{"formula": "NbZnAlSi", "sg": "I-4m2", "xc": "the learned potential PET-MAD, at its own relaxed structure and not DFT's", "MLIP-relaxed volume [Å3/atom]": 14.63, "MLIP formation energy (MLIP-relaxed structures) [eV/atom]": -0.310, "ML-potential decomposition energy (negative if stable, all structures relaxed with the same potential) [meV per atom]": 95}
{"formula": "Cr2SnBi4", "sg": "P-1", "xc": "r2SCAN+rVV10", "maximum atomic magnetic moment μ_max [μB]": 3.02, "saturation magnetization [T]": 0.00, "absolute value of the spin polarization at E_F [%]": 13}
{"formula": "Zn2BeWN4", "sg": "I-4", "xc": "HSE", "calculated smallest valence-to-conduction band separation at the same k-point [eV]": 3.94, "bandgap calculated with spin–orbit coupling (SOC) [eV]": 3.56}
{"formula": "VPd3S", "sg": "Cc", "case": "(100)-oriented surface", "xc": "r²SCAN", "remark": "perhaps lowered by a distortion", "surface energy per unit area [J/m2]": 0.6}
{"formula": "SnTeO4", "sg": "P21", "xc": "r2SCAN+rVV10", "density ρ [g/cm3]": 6.45, "decomposition energy ΔE_d (compound minus competing phases) [meV per atom]": 35, "cohesive energy (E_coh) [eV/atom]": 4.40}
{"formula": "ScMo3Mn2Ru6Ga4", "sg": "R-3m", "case": "(01-12)-oriented surface", "xc": "r²SCAN", "surface energy per unit area [J/m2]": 2.1}
{"formula": "Mn3GaH", "sg": "P4mm", "xc": "r²SCAN", "density ρ [g/cm3]": 6.97, "decomposition energy ΔE_d (compound minus competing phases) [meV per atom]": -27, "cohesive energy (E_coh) [eV/atom]": 3.14, "Fermi-level density of states [per eV per atom]": 0.46}
{"formula": "Bi4O5S", "sg": "P4/mmm", "xc": "r2SCAN+rVV10", "remark": "without spin-orbit coupling", "calculated VBM–CBM gap [eV]": 0.1}
{"formula": "Cs8AuTl3In8", "sg": "R-3c", "xc": "r2SCAN+rVV10", "calculated VBM–CBM gap [eV]": 0.7}
{"formula": "berlinite (aluminium phosphate)", "xc": "the RPA on two polymorphs", "RPA correction to ΔE relative to the starting polymorph [meV per atom]": 0.0, "ΔE_RPA relative to the initial structure [meV per atom]": 0.0, "reduction in the energy above the starting structure due to the RPA correction [meV per atom]": 0.0}
{"formula": "HfNiAs2", "sg": "Pbam", "xc": "r2SCAN+rVV10", "density ρ [g/cm3]": 9.79, "decomposition energy ΔE_d (compound minus competing phases) [meV per atom]": 10, "cohesive energy (E_coh) [eV/atom]": 5.19, "Fermi-level density of states [per eV per atom]": 0.55}
{"formula": "BaHgIn2Te4", "sg": "P4/nbm", "xc": "r2SCAN+rVV10", "volume [Å3/atom]": 34}
{"formula": "orthorhombic chromium diiodide", "xc": "r2SCAN+rVV10", "volume [Å3/atom]": 33, "lab value": "volume = 33.43 Å³/atom (diffraction)"}
{"formula": "LiZn2ScS4", "sg": "P-3m1", "xc": "the RPA on formation and cohesion (on r2SCAN's orbitals)", "RPA energy of formation ΔE_f [eV/atom]": -1.48, "atomisation energy per atom within the random phase approximation (RPA) [eV/atom]": 3.79}
{"formula": "TiCrRuSi", "sg": "F-43m", "xc": "r²SCAN", "maximum atomic magnetic moment μ_max [μB]": 2.10, "saturation magnetization [T]": 0.44, "absolute value of the spin polarization at E_F [%]": 100, "lowest energy among non-FM spin configurations, referenced to FM [meV per magnetic atom]": 20}
{"formula": "MnCoAl", "sg": "P4mm", "xc": "r²SCAN", "incompressibility [GPa]": 115}